Crystal, Space group, Functional, Remark, Formation energy [eV atom⁻¹], experiment
half-Heusler NbCoGe, -, r²SCAN+rVV10, doubtful: it includes the strain energy of another functional's geometry, -0.53, -
RhAu8, I4/mmm, MACE-MPA-0 (machine-learned potential), -, 0.05, -
RuCo3, P-3m1, SevenNet-0 (machine-learned potential), -, 0.11, -
ordered ScZrSe1.5S1.5, Pm, SCAN, doubtful: it includes the strain energy of another functional's geometry, -1.82, -
Rb2SrSnTe4, I-42m, r²SCAN+SOC, doubtful: it includes the strain energy of another functional's geometry, -1.12, -
Sc8As3PSe4, R-3m, SevenNet-0 (machine-learned potential), -, -1.58, -
Ba3Sr3TiO8, C2/m, GGA-PBEsol, -, -2.82, -
NiSnSb, R-3m, OFR2, doubtful: it includes the strain energy of another functional's geometry, -0.10, -
BTO, C2/m, MACE-MPA-0 (machine-learned potential), -, -3.18, BaTiO3 (P4mm): formation enthalpy = -1659.8 kJ/mol (298 K)
LaBiO4, C2/c, HSE, -, -2.03, -
Pt4Cu, I4/m, LDA, doubtful: it includes the strain energy of another functional's geometry, -0.05, -
Rh3BSn, I4/mcm, PET-OMAD-S (machine-learned potential), -, -0.46, -
europium diiodide, Pbca, HSE, doubtful: it includes the strain energy of another functional's geometry, -1.92, "EuI2 (P21/c): formation enthalpy = -574.6 kJ/mol (298 K, Knudsen effusion)"
ScPd6Pb2, P-62m, r²SCAN, -, -0.46, -
Ag5AuIn4Sb4, P-1, SevenNet-l3i5 (machine-learned potential), -, -0.03, -
La2GaSi5, Amm2, r²SCAN, -, -0.44, -